Computed values

HSE12s+SOC predicts that PdAgO2 (palladium silver oxide) in Pmna has an average volume per atom of 13.2 Å³/atom.

TPSS predicts that Ge1 Mg1 N2 in R3m (+1% uniaxial strain along [0001]) has an average volume per atom of 12.1 Å³/atom.

PBEsol predicts that YScB4 in Immm has an average volume per atom of 10.9 Å³/atom.

SCAN predicts that chalcopyrite AgAlSe2 in I-42d has an average volume per atom of 24.4 Å³/atom. Experiment gives it a volume of 23.83 Å³/atom (diffraction).

r²SCAN gives GaAl3As3Bi in Pmm2 an average volume per atom of 24.9 Å³/atom.

r²SCAN predicts that Sr6HfO8 (strontium hafnium oxide) in Fm-3m has an average volume per atom of 17.3 Å³/atom.

r²SCAN gives the Hf-Ru-Pd compound Hf2RuPd in Fm-3m an average volume per atom of 17.5 Å³/atom.

PBEsol gives N2 Se1 Ti2 in P-3m1 an average volume per atom of 12.6 Å³/atom.

r2SCAN+rVV10 predicts that Ca1 Mg3 O2 S2 in C2 has an average volume per atom of 16.6 Å³/atom.

optB88-vdW gives Ga3AlP2As2 in P3m1 (+1.6% uniaxial strain along [1-100]) an average volume per atom of 22.3 Å³/atom.

PBEsol gives famatinite-type Cu3AsSe4 (+1.6% uniaxial strain along [001]) an average volume per atom of 21.1 Å³/atom.

SG4 gives the Pd-Sn compound Pd3Sn4 in C2/m an average volume per atom of 20.1 Å³/atom.

PBEsol gives As3 B2 Ga1 In1 Sb1 in Cm an average volume per atom of 19.9 Å³/atom.

HSE06 predicts that the Nb-Co-Al compound NbCo3Al2 in P4/mmm (at 10 GPa) has an average volume per atom of 11.5 Å³/atom.

EAM (force field) gives the Ti-Al compound TiAl in P-6m2 an average volume per atom of 17.6 Å³/atom.

r²SCAN gives Ba1 Cl1 H1 in P4/nmm an average volume per atom of 23.3 Å³/atom. In experiments on Ba1 Cl1 H1 (P4/nmm), the volume is 23.29 Å³/atom (diffraction).

PET-OMat-S (machine-learned potential) predicts that PtRh4Au4 in I4/mmm has an average volume per atom of 15.9 Å³/atom.

LDA gives C1 Ge1 Zr2 in R3m an average volume per atom of 15.9 Å³/atom.

LAK predicts that ordered Hf2In0.5Al0.5 in P-6m2 has an average volume per atom of 21.5 Å³/atom.

PBEsol gives the Ru-Co-Ni compound RuCo2Ni2 in R-3m (-0.8% biaxial strain in the (0001) plane) an average volume per atom of 11.0 Å³/atom.

vdW-DF3-opt1 gives cubic Na3Sb (+0.5% uniaxial strain along [001]) an average volume per atom of 25.6 Å³/atom. Experimentally, unstrained Na3Sb (P63/mmc) has a volume of 29.48 Å³/atom (diffraction).

PET-OMAD-S (machine-learned potential) predicts that Al2 B3 Ga2 P7 in I-4m2 has an average volume per atom of 16.2 Å³/atom.

LDA predicts that 1T-PtS2 (remark: doubtful: it relaxed to a cell whose proportions differ from the given one's by over 8%) has an average volume per atom of 16.7 Å³/atom. In experiments on PtS2 (P-3m1), the volume is 18.26 Å³/atom (diffraction).

PBEsol gives ordered SnSe0.75S0.25 in Cm an average volume per atom of 30.9 Å³/atom.

r2SCAN-L predicts that C5 Hf1 Nb2 Si2 in R3m has an average volume per atom of 13.1 Å³/atom.

PBEsol gives As1 O6 Sb1 Sr1 in P312 an average volume per atom of 13.6 Å³/atom.

r²SCAN predicts that As1 O8 V1 Y2 in I-4m2 has an average volume per atom of 13.3 Å³/atom.

PET-OMat-S (machine-learned potential) gives the Mg-Zr-Ag compound MgZrAg in P4/nmm an average volume per atom of 20.8 Å³/atom.

r²SCAN predicts that GaTaO4 in Cmmm (+1% uniaxial strain along [010]) has an average volume per atom of 11.0 Å³/atom.

LDA gives Ca2BiBr (calcium bismuth bromide) in R-3m (+2% uniaxial strain along [0001]) an average volume per atom of 30.8 Å³/atom.

r²SCAN gives orthorhombic perovskite SrZrO3 in Pnma (+2% biaxial strain in the (001) plane) an average volume per atom of 14.2 Å³/atom. Measurements on unstrained SrZrO3 (Pnma) find a volume of 13.79 Å³/atom (diffraction).

PBEsol+U gives Hg1 S3 Se3 Zn5 in P3m1 an average volume per atom of 21.4 Å³/atom.